First-principles data

Compound, Symmetry, measured, Theory, Result
GeNiTm, #62, -, r2SCAN meta-GGA, lowest principal value of ρe-ph at 300 K from the r2SCAN functional 24.10 μΩ cm
YPd, Pnma, -, r2SCAN meta-GGA, lowest principal value of ρe-ph at 300 K from the r2SCAN functional 20.58 μΩ cm
GeHo4Si3, #25, -, r2SCAN meta-GGA, lowest principal value of ρe-ph at 300 K from the r2SCAN functional 12.20 μΩ cm
CuLaSi, #194, -, r2SCAN meta-GGA, lowest principal value of ρe-ph at 300 K from the r2SCAN functional 37.17 μΩ cm
Cu4Ge4Sc3, #71, -, r2SCAN meta-GGA, lowest principal value of ρe-ph at 300 K from the r2SCAN functional 13.90 μΩ cm; phonon-limited mass resistivity at 300 K 128.9 μΩ cm g/cm³
HfOZr4, #15, -, r2SCAN meta-GGA, lowest principal value of ρe-ph at 300 K from the r2SCAN functional 66.97 μΩ cm
SrZn5, #62, -, r2SCAN meta-GGA, lowest principal value of ρe-ph at 300 K from the r2SCAN functional 34.98 μΩ cm
niobium indium carbide MAX phase, -, -, r2SCAN meta-GGA, lowest principal value of ρe-ph at 300 K from the r2SCAN functional 20.02 μΩ cm
La3Os, #62, -, r2SCAN meta-GGA, "lowest principal value of ρe-ph at 300 K from the r2SCAN functional 491.05 μΩ cm; maximum-to-minimum directional resistivity ratio from the r²SCAN functional 1.25; phonon contribution to the resistivity at 77 K (Ziman formula, r2SCAN meta-GGA) 131.4 μΩ cm; temperature coefficient of the phonon-limited resistivity at 300 K in r2SCAN 0.337 % per K; Drude mean free time of electrons at 300 K from the r2SCAN functional 3.4 fs; plasma energy ħω_p (r2SCAN) 1.60 eV"
Nb3AlC2, P63/mmc, -, r2SCAN meta-GGA, lowest principal value of ρe-ph at 300 K from the r2SCAN functional 51.08 μΩ cm
hexagonal magnesium diboride, -, "plasma energy = 6.3 eV (roughly, along c, from the spectral weight below 1.7 eV, at room temperature, by ellipsometry and reflectivity, on a single crystal)", r2SCAN meta-GGA, "lowest principal value of ρe-ph at 300 K from the r2SCAN functional 6.28 μΩ cm; maximum-to-minimum directional resistivity ratio from the r²SCAN functional 1.04; phonon contribution to the resistivity at 77 K (Ziman formula, r2SCAN meta-GGA) 0.08 μΩ cm; temperature coefficient of the phonon-limited resistivity at 300 K in r2SCAN 0.644 % per K; Drude mean free time of electrons at 300 K from the r2SCAN functional 15.1 fs; plasma energy ħω_p (r2SCAN) 7.10 eV"
rock-salt TaC, Fm-3m, -, r2SCAN meta-GGA, lowest principal value of ρe-ph at 300 K from the r2SCAN functional 19.23 μΩ cm
Cu4SeTe5, #59, -, r2SCAN meta-GGA, lowest principal value of ρe-ph at 300 K from the r2SCAN functional 55.67 μΩ cm
SSc6Se2, #14, -, r2SCAN meta-GGA, lowest principal value of ρe-ph at 300 K from the r2SCAN functional 132.16 μΩ cm
Sc3CuGa3, C2/m, -, r2SCAN meta-GGA, lowest principal value of ρe-ph at 300 K from the r2SCAN functional 44.00 μΩ cm
Y2Co2NiB6, Cmmm, -, r2SCAN meta-GGA, lowest principal value of ρe-ph at 300 K from the r2SCAN functional 19.05 μΩ cm
AsNTi3, #63, -, r2SCAN meta-GGA, lowest principal value of ρe-ph at 300 K from the r2SCAN functional 35.55 μΩ cm
Sr3Mg7Ga4, C2/m, -, r2SCAN meta-GGA, lowest principal value of ρe-ph at 300 K from the r2SCAN functional 29.73 μΩ cm
C4NbTi4, #87, -, r2SCAN meta-GGA, lowest principal value of ρe-ph at 300 K from the r2SCAN functional 28.18 μΩ cm
TmCu2Ge2, I4/mmm, -, r2SCAN meta-GGA, lowest principal value of ρe-ph at 300 K from the r2SCAN functional 12.57 μΩ cm
AsLa5S4, #139, -, r2SCAN meta-GGA, "lowest principal value of ρe-ph at 300 K from the r2SCAN functional 20.78 μΩ cm; maximum-to-minimum directional resistivity ratio from the r²SCAN functional 1.15; phonon contribution to the resistivity at 77 K (Ziman formula, r2SCAN meta-GGA) 3.80 μΩ cm; temperature coefficient of the phonon-limited resistivity at 300 K in r2SCAN 0.356 % per K; Drude mean free time of electrons at 300 K from the r2SCAN functional 10.1 fs; plasma energy ħω_p (r2SCAN) 4.71 eV"
In7Y, #225, -, r2SCAN meta-GGA, "lowest principal value of ρe-ph at 300 K from the r2SCAN functional 25.54 μΩ cm; maximum-to-minimum directional resistivity ratio from the r²SCAN functional 1.00; phonon contribution to the resistivity at 77 K (Ziman formula, r2SCAN meta-GGA) 5.84 μΩ cm; temperature coefficient of the phonon-limited resistivity at 300 K in r2SCAN 0.339 % per K; Drude mean free time of electrons at 300 K from the r2SCAN functional 4.6 fs; plasma energy ħω_p (r2SCAN) 6.47 eV"
Er4Ge6Rh7, #229, -, r2SCAN meta-GGA, lowest principal value of ρe-ph at 300 K from the r2SCAN functional 48.34 μΩ cm
HfPTi2, #63, -, r2SCAN meta-GGA, lowest principal value of ρe-ph at 300 K from the r2SCAN functional 25.66 μΩ cm